First-principles data

Calculations on A15 Nb₃Ir with optB88-vdW yield a ΔEf of -0.43 eV per atom. In experiments on Dy2S3 (Pnma), the band gap is 1.77 eV (orthorhombic). With r2SCAN0, we obtain for Dy2S3 (Pnma) (remark: 4f levels left out) a calculated minimum direct band gap of 2.40 eV. Measurements on Y2O3 (Ia-3) find a bulk modulus of 149.5 GPa (single crystal, Brillouin scattering). With revPBE+D3, we obtain for cubic yttrium sesquioxide a K0 of 141 GPa. With r2SCAN+D3, we obtain for 1T-NiTe2 (P-3m1) a Ni spin moment of 0.00 μB. As measured, HfN (Fm-3m) has a Debye temperature of 421 K (calorimetric). With HSE06+D3, we obtain for rock-salt hafnium(III) nitride (Fm3̄m) a Debye temperature θD of 530 K. Calculations on beta-germanium disulphide (structure relaxed with r2SCAN+rVV10) with LC-ωPBE yield a calculated minimum direct band gap of 8.60 eV. Calculations on CsSCN (Pnma) with SCAN yield a calculated minimum direct band gap of 4.76 eV. As measured, PbCu2O2 (C2/c) has a band gap of 1.7 eV (powder, optical measurement). With HSE06, we obtain for PbCu2O2 (C2/c) a calculated minimum direct band gap of 1.91 eV. With HSE06, we obtain for Cs2KMnF6 (Fm-3m) a calculated minimum direct band gap of 3.70 eV. Measurements on Cu3 K3 S7 Th2 (Pbcn) find a volume of 23.32 Å³/atom (273 K, diffraction). Calculations on Cu3 K3 S7 Th2 (Cmcm) with RPBE yield a V/N of 25.5 Å³/atom. When MgCu2 (Fd-3m) is measured, the volume is 14.42 Å³/atom (diffraction). With r²SCAN, we obtain for C15 MgCu₂ a V/N of 14.1 Å³/atom. Experimentally, BAs (F-43m) has a = 4.78 Å (zincblende, 298 K). Calculations on cubic boron monoarsenide with revPBE+D3 yield a lattice constant a of 4.743 Å. Experiment gives OsSi (P213) a formation enthalpy of -65.2 kJ/mol (298 K). Calculations on B20 osmium monosilicide with rVV10 yield a ΔEf of -0.23 eV per atom. With PBE0, we obtain for O21 Se6 Sr4 V2 (Fdd2) a ΔEf of -1.82 eV per atom. Experimentally, AuGa2 (Fm-3m) has a = 6.076 Å (C1). Calculations on AuGa2 (Fm-3m) with vdW-DF2 yield a lattice constant a of 6.627 Å. With HSE06, we obtain for LiFePO4 (Pnma) (on the r2SCAN+U structure) a calculated band gap Eg of 4.14 eV.